First-principles data

crystal  space group  case  experiment  functional  remark  bulk modulus [GPa]
AlB4N4As  #8  -  -  GFN1-xTB (tight binding)  -  43
Cu  Fm-3m  -  bulk modulus = 137 GPa (fcc)  PBEsol  -  164
Co2Si  #225  -  -  SevenNet-l3i5 (machine-learned potential)  -  189
NiCuSn2  #51  -  -  SevenNet-l3i5 (machine-learned potential)  -  93
MnFeCo6  P4/mmm  -  -  SevenNet-0 (machine-learned potential)  -  137
Heusler TiRu2Al  Fm-3m  -  -  r2SCAN+rVV10  -  232
ordered Ga0.5Al0.5  #166  -  -  MACE-MPA-0 (machine-learned potential)  -  71
Al6P3As2Sb  #8  -  -  MACE-MPA-0+D3(BJ) (machine-learned potential)  -  91
TaSi5C2Ge4  Pm  -  -  PET-MAD-S 1.6 (machine-learned potential)  -  101
Fe  #225  -  Fe (Im-3m): bulk modulus = 169.8 GPa (293 K, soft)  r2SCAN  doubtful  319
Cu2InScO4  #149  -  -  MACE-MPA-0+D3(BJ) (machine-learned potential)  -  130
hexagonal diamond Si  #194  -  Si (Fd-3m): bulk modulus = 99 GPa (experimental reference value)  PBE  -  89
BaInO2I  #63  -  -  PBE+D4  -  34
rock-salt YAs  -  -  -  PBEsol  -  83
ordered Mg0.5Cd0.25Zn0.25Te  #6  -  -  PBEsol  -  41
InCl  #63  -  -  PBEsol  -  22
SrPbHf2O6  P4/mmm  -  -  PBE  -  162
cubic perovskite SrFeO3  Pm-3m  -  bulk modulus = 146 GPa  r2SCAN  -  157
hcp Co  #194  -  bulk modulus = 181.5 GPa  PBEsol  -  244
GaP  #186  same cell size and shape as InP  unstrained GaP (F-43m): bulk modulus = 91.43 GPa  PET-OMAD-S (machine-learned potential)  -  23
ordered HgS0.5Te0.375Se0.125  #156  -  -  PET-OMat-S (machine-learned potential)  -  40
In4TeSe2S  P3m1  -  -  PBE+D3(BJ)  -  26
LiBiO2  #166  -  -  SevenNet-l3i5 (machine-learned potential)  -  75
In4PN3  #215  -  -  LDA  -  112
TiO2  #227  -  TiO2 (rutile, P42/mnm): bulk modulus = 217.1 GPa  r2SCAN  -  117
Ga2AlP3  Imm2  on the lattice of Ga2AlAs3  -  PBE  -  42
TiAl2  #65  -  -  PET-OMat-S (machine-learned potential)  -  105
In2AlP3  #156  -  -  MACE-MPA-0 (machine-learned potential)  -  77
BiLaO3  R3c  at 5 GPa  -  CHGNet 0.3.0 (machine-learned potential)  -  72
PbTe  #225  -  bulk modulus = 41.1 GPa (NaCl type, single crystal, 298 K, ultrasonic)  PBEsol  -  46
Pd  Fm-3m  -  bulk modulus = 195 GPa (corrected for zero-point effects)  PBEsol  -  205
Li2HgSn  #216  -  -  PET-MAD-S 1.6 (machine-learned potential)  -  42